| formula | space group | system | lab value | functional | result |
|---|---|---|---|---|---|
| monoclinic GeHf₂N₄ | Pm | - | - | PBEsol | mass per unit volume 7.888 g/cm3; mean nearest-neighbour (NN) spacing 1.943 Å; unit-cell parameter a 8.055 Å; b-axis lattice constant 3.352 Å; length of lattice vector c 8.488 Å; conventional unit cell angle β 116.8 ° |
| RbScNiN2 | P-4m2 | - | - | PBE | mass per unit volume 3.825 g/cm3; mean nearest-neighbour (NN) spacing 2.274 Å; unit-cell parameter a 3.873 Å; length of lattice vector c 6.286 Å; mean distance d_avg of the 4 nearest atoms from the Ni site 2.068 Å |
| trigonal V₂TiC₃ | P3̄m1 | - | - | PBE | mass per unit volume 5.467 g/cm3; mean nearest-neighbour (NN) spacing 2.101 Å; unit-cell parameter a 2.986 Å; length of lattice vector c 7.307 Å; mean distance d_avg of the 6 nearest atoms from the V site 2.096 Å |
| ilmenite-type MgGeO₃ | R3̄ | - | density = 4.97 g/cm³ (ilmenite), a = 4.938, c = 13.743 Å (diffraction) | PBEsol | mass per unit volume 4.914 g/cm3; mean nearest-neighbour (NN) spacing 1.903 Å; unit-cell parameter a 4.963 Å; length of lattice vector c 13.77 Å; mean distance d_avg of the 6 nearest atoms from the Mg site 2.102 Å |
| TaVS5 | I4mm | - | - | PBEsol | mass per unit volume 3.009 g/cm3; mean nearest-neighbour (NN) spacing 2.210 Å; unit-cell parameter a 6.249 Å; length of lattice vector c 11.08 Å; mean distance d_avg of the 2 nearest atoms from the S site 2.266 Å |
| cubic MnRhNiGe | F4̄3m | - | - | PBEsol | mass per unit volume 9.454 g/cm3; mean nearest-neighbour (NN) spacing 2.546 Å; unit-cell parameter a 5.879 Å; mean distance d_avg of the 8 nearest atoms from the Ge site 2.546 Å |
| InLi7O4 | Pmmm | - | - | PBE | mass per unit volume 2.719 g/cm3; mean nearest-neighbour (NN) spacing 1.915 Å; unit-cell parameter a 3.091 Å; b-axis lattice constant 6.272 Å; length of lattice vector c 7.163 Å; mean distance d_avg of the 2 nearest atoms from the Li site 1.925 Å |
| cubic Al₃BN₄ | P4̄3m | (001)-plane biaxial strain: +2.4% | - | PBEsol | mass per unit volume 3.249 g/cm3; mean nearest-neighbour (NN) spacing 1.750 Å; shortest B–neighbor distance in the first coordination shell 1.664 Å; maximum distance from B to its first-shell neighbors 1.664 Å; strain along the (001) plane normal -2.491 % |
| perovskite BaSnO₃ | - | - | density = 7.24 g/cm³ (cubic, 298 K), a = 4.115 Å (cubic perovskite) | PBE | mass per unit volume 6.902 g/cm3; mean nearest-neighbour (NN) spacing 2.264 Å; unit-cell parameter a 4.182 Å; mean distance d_avg of the 6 nearest atoms from the Sn site 2.091 Å |
| ScAlO3 | R3 | R3 order with 50% unlike pairs | ScAlO3 (perovskite, Pnma): density = 4.28 g/cm³ | PBE | mass per unit volume 3.854 g/cm3; mean nearest-neighbour (NN) spacing 1.946 Å; unit-cell parameter a 5.099 Å; length of lattice vector c 27.54 Å |
| SbSeS | C2/m | - | - | PBE+D3(BJ) | mass per unit volume 5.356 g/cm3; mean nearest-neighbour (NN) spacing 2.459 Å; unit-cell parameter a 15.81 Å; b-axis lattice constant 3.975 Å; length of lattice vector c 11.33 Å; conventional unit cell angle β 125.9 ° |
| orthorhombic AlMo | Cmmm | - | - | PBE | mass per unit volume 6.660 g/cm3; mean nearest-neighbour (NN) spacing 2.703 Å; unit-cell parameter a 3.312 Å; b-axis lattice constant 4.333 Å; length of lattice vector c 4.272 Å; mean distance d_avg of the 14 nearest atoms from the Al site 2.894 Å |